Calculated properties

We ran GW (G0W0@PBE) on zinc-blende ZnS (at 4 GPa) and found that its calculated smallest direct gap is 3.349 eV. When ZnS (cubic, F-43m) at ambient pressure is measured, the band gap is 3.8 eV (single crystal).
We ran r²SCAN on ZnSiO₃ in R32, No. 155 (+2% biaxial strain in the (0001) plane) and found that its calculated smallest direct gap is 4.080 eV.
We ran LDA on TaNbO₅ in Pm, No. 6 (-1% uniaxial strain along [001]) (remark: doubtful) and found that its calculated smallest direct gap is 2.716 eV.
We ran PBEsol on MgCd2ZnO4 in P3m1 (-2.4% biaxial strain in the (10-10) plane) (remark: doubtful: the gap is so narrow that the bands may be crossed or inverted) and found that its calculated smallest direct gap is 0.052 eV.
We ran r²SCAN on ScAlO₃ in Cm, No. 8 (-2.4% uniaxial strain along [100], other dimensions held) and found that its calculated smallest direct gap is 3.708 eV.
We ran PBEsol on YLaSi2O7 in C2 (on the lattice of YLuSi2O7) and found that its calculated smallest direct gap is 5.064 eV.
We ran PBEsol on olivine-type LiCdPO₄ and found that its calculated smallest direct gap is 3.316 eV.
When defect chalcopyrite ZnIn₂Se₄ (+0.75% biaxial strain in the (001) plane) is calculated with PBEsol, the calculated smallest direct gap is 0.944 eV. Measurements on unstrained ZnIn2Se4 (thiogallate, I-4) find a smallest direct gap of 1.82 eV (300 K, optical).
We ran HSE06@PBE on LaAgO₂ in R3̄m, No. 166 (at 2.5 GPa) and found that its calculated smallest direct gap is 4.395 eV.
When PbSnO₃ in Pm3̄m, No. 221 (at 5 GPa) is calculated with r²SCAN, the calculated smallest direct gap is 3.502 eV. In experiments on PbSnO3 (Fd-3m) at ambient pressure, the band gap is 2.8 eV (powder, UV-vis diffuse reflectance).
We ran HSE06 on cubic CsI and found that its calculated smallest direct gap is 4.774 eV. In experiments on it, the optical gap is 5.88 eV (9 K, three-photon spectroscopy).
We ran WC on Al₄P₃As in R3m, No. 160 (-1% uniaxial strain along [11-20]) and found that its calculated smallest direct gap is 2.028 eV.